Simulation summary

At the r²SCAN+U level, Cr8 O21(012) (space group P-1) shows a surface energy σ of 0.2 J m⁻².
According to DFT-r2SCAN, Ag1 K2 P1 (space group Cmcm) has a r2SCAN high-frequency relative permittivity of 5.87.
When Ge2 Re1 (phase not stated) is measured, the formation enthalpy is -8.37 kJ/mol (vapor-tension measurements). At the DFT-r2SCAN level, Ge2 Re1 (space group C2/m) shows a formation energy from the elements of 0.0 eV atom⁻¹.
According to r²SCAN, from the Fermi surface, Al3 Au2 (space group P-3m1) has an average unscreened plasma frequency of 6.77 eV.
At the DFT-r2SCAN level, C1 Ge1 Hf3(010) (space group Cmcm) shows a surface energy σ of 2.1 J m⁻².
According to DFT-r2SCAN, Sc6As5Te (space group C2/m) has a formation energy from the elements of -1.6 eV atom⁻¹.
According to DD-r²SCANH with spin-orbit coupling, S6 Si1 Sn4 (space group Cc) has a smallest vertical gap relative to the band gap E_g, both from DD-r2SCANH of 0.09 eV.
At the r²SCAN+rVV10 level, In3AlP4 (space group I-42m) (temperature: 300) shows a r2SCAN BTE lattice thermal conductivity along c at 300 K of 33.11 W/m-K.
At the r²SCAN+U level, wolframite-type manganese molybdate shows a Λ_50 (r2SCAN+U phonon BTE, 300 K) of 11.5 nm, a 4-phonon to total scattering rate ratio τ_4ph⁻¹/τ_tot⁻¹ for heat-carrying modes (phonon BTE, r2SCAN+U, 300 K) of 5.9 % and a proportion of r2SCAN+U κ_lat remaining with grain-boundary scattering in 50 nm grains at 300 K of 73.2 %.
At the r²SCAN+rVV10 level, the (33-1) surface of CuCdGaS3 (space group Cc) shows a surface energy σ of 0.7 J m⁻².
Measurements on NaAuF4 (I4/mcm) find a volume of 13.90 Å³/atom (diffraction). According to PBE0, sodium tetrafluoroaurate (NaAuF4) (space group I4/mcm) has a mean atomic volume of 14 Å^3/atom.
According to DFT-r2SCAN, Al1 C1 N1 Si1 (space group Pmn2_1) (carriers: holes, per-atom: 0.05) has a r2SCAN superconducting transition temperature at a doping of 0.05 holes per atom of 1.3 K, a T_c (anisotropic, r2SCAN, 0.05 holes/atom) of 1.3 K, an e-ph coupling parameter for 0.05 doped holes per atom using the r²SCAN functional of 0.371 and a logarithmic average frequency of the Eliashberg function α²F(ω) from r2SCAN with 0.05 doped holes per atom of 52.5 meV.
According to DFT-r2SCAN, lithium strontium orthosilicate (Li2SrSiO4) (space group I-42m) has a r2SCAN high-frequency relative permittivity of 2.87.
Experiment gives GaP (F-43m) a formation enthalpy of -24.4 kcal/mol (sphalerite, 298 K, dissociation pressure). According to r²SCAN+rVV10, cubic gallium phosphide has a formation energy from the elements of -0.5 eV atom⁻¹.
At the DFT-r2SCAN level, Ba1 In2 Mg5 (space group Immm) shows a crystal density of 3.67 g cm⁻³, a formation energy with respect to competing phases of 12 meV atom⁻¹, a crystal binding energy relative to isolated atoms of 2.17 eV atom⁻¹ and a D(E_F) of 0.36 per eV per atom.
According to r²SCAN+rVV10, I5 In3 Sn1 (space group P2_12_12_1) has a shear elastic modulus of 8 GPa and an elastic modulus of 20 GPa.
As measured, Ta2O5 (phase not stated) has a band gap of 4.2 eV (300 K). At the r²SCANh level, tantalum pentoxide (Ta2O5) (space group Pmmn) shows a calculated E_g of 3.7 eV.
According to r²SCAN+rVV10, the (110) surface of C2F4 (space group P21/c) has a surface energy σ of 0.1 J m⁻².
According to DFT-r2SCAN, sodium cadmium phosphate (NaCdPO4) (space group Pnma) has a bulk modulus B of 88 GPa.
According to DFT-r2SCAN, the (100) surface of Zr5AlSn2 (space group I4/mcm) has a surface energy σ of 1.6 J m⁻².
According to DFT-PBEsol, Sn1 Y3 (space group Pm-3m) has a crystal density of 5.95 g cm⁻³, a formation energy with respect to competing phases of 81 meV atom⁻¹ and a D(E_F) of 1.37 per eV per atom.
At the r²SCANh level, Ge2 O6 Ti1 (space group C2/c) shows a magnetic moment per atom of 0.0 μB/atom.
According to strained cells' stresses (r²SCAN), Ag1 K2 Sb1 (space group Cmcm) has a longitudinal elastic constant supplied to AMSET of 33 GPa.
When BaO (Fm-3m) is measured, the smallest direct gap is 3.98 eV (NaCl type, single crystal, 2 K, direct gap at X point). At the DFT-r2SCAN level, rock-salt barium oxide shows a calculated direct band gap of 2.38 eV.